Simulation summary

Crystal & Space group & Case & Method & Atomic volume [A^3/atom] & measured \\
\hline
Hf2TiN3 & P63mc & - & r2SCAN meta-GGA & 11 & - \\
Ga$_{2}$Ge$_{2}$O$_{7}$ & P2$_{1}$/c, monoclinic & - & r²SCAN+rVV10 & 12 & - \\
AgCuCdSiSe4 & Pc & - & r²SCAN+rVV10 & 24 & - \\
YZr3N4 & Cmmm & - & r2SCAN meta-GGA & 13 & - \\
InSn$_{2}$Br$_{5}$ & I4/mcm, tetragonal & - & r²SCAN+rVV10 & 30 & - \\
Li$_{4}$Cr$_{5}$Ti$_{3}$O$_{16}$ & Cm, monoclinic & - & r²SCAN+U & 10 & - \\
MnWO4 & P2/c & - & r²SCAN+rVV10 & 11 & volume 11.53 Å³/atom (diffraction) \\
Ti$_{6}$Ga$_{2}$O & P$\bar{3}$m1, trigonal & - & r2SCAN meta-GGA & 15 & - \\
Mg$_{2}$ZnWO$_{6}$ & R3, rhombohedral & - & HSE06 hybrid DFT & 11 & - \\
Na$_{6}$Zn$_{4}$O$_{6}$(O$_{2}$) & P$\bar{1}$, triclinic & - & r²SCAN+rVV10 & 13 & - \\
Ta$_{3}$NbC$_{4}$ & Pm$\bar{3}$m, cubic & - & r2SCAN meta-GGA & 11 & - \\
Ca$_{6}$MnO$_{8}$ & Fm$\bar{3}$m, cubic & - & r2SCAN meta-GGA & 14 & - \\
tetragonal WO$_{3}$ & P4/nmm, tetragonal & - & r²SCAN+rVV10 & 14 & volume 13.83 Å³/atom (diffraction) \\
zinc-blende CdSe & - & - & r2SCAN meta-GGA & 29 & CdSe (P63mc): volume 28.05 Å³/atom (diffraction) \\
Rb$_{13}$Ir$_{26}$Sb$_{26}$O & I4/m, tetragonal & nonmagnetic calculation & r²SCAN+rVV10 & 26 & - \\
BaNiSi2 & Cmcm & - & r2SCAN meta-GGA & 20 & - \\
β-Li3PO4 & Pmn21 & - & r2SCAN meta-GGA & 10 & volume 9.72 Å³/atom (diffraction) \\
ZnCr$_{2}$O$_{4}$ & Fd$\bar{3}$m, cubic & - & r2SCAN meta-GGA & 10 & volume 10.32 Å³/atom (298 K, diffraction) \\
K4Ge2Si3O12 & R-3c & - & r2SCAN meta-GGA & 12 & - \\
La$_{3}$GdO$_{6}$ & Ia$\bar{3}$, cubic & - & r2SCAN meta-GGA & 18 & - \\
Dy$_{2}$AlS & Cmcm, orthorhombic & - & r2SCAN meta-GGA & 23 & - \\
Mg2PN3 & Cc & - & r2SCAN meta-GGA & 11 & Mg2PN3 (Cmc21): volume 10.87 Å³/atom (diffraction) \\
CaZn$_{7}$Sn$_{8}$As$_{16}$ & I$\bar{4}$, tetragonal & - & HSEsol & 25 & - \\
HfMn$_{6}$Ge$_{6}$ & P6/mmm, hexagonal & - & r2SCAN meta-GGA & 14 & - \\
CaEuN$_{2}$ & C2/m, monoclinic & - & r²SCAN+rVV10 & 16 & - \\
NaLi$_{2}$In$_{6}$ & Immm, orthorhombic & - & r2SCAN meta-GGA & 24 & - \\
Cu2BeSnTe4 & I-42m & - & r2SCAN meta-GGA & 27 & - \\
BaAu$_{2}$ & P6/mmm, hexagonal & - & r2SCAN meta-GGA & 28 & volume 27.44 Å³/atom (diffraction) \\
Nb2V2C3 & C2/m & - & r2SCAN meta-GGA & 11 & - \\
Cu$_{8}$Mg$_{4}$Ge$_{4}$AsTe$_{15}$ & Cm, monoclinic & - & HSEsol & 27 & - \\
Y$_{3}$AgS & Pnma, orthorhombic & - & r2SCAN meta-GGA & 26 & - \\
zinc-blende ZnS & - & - & r²SCAN+rVV10 & 19 & volume 20.51 Å³/atom (diffraction) \\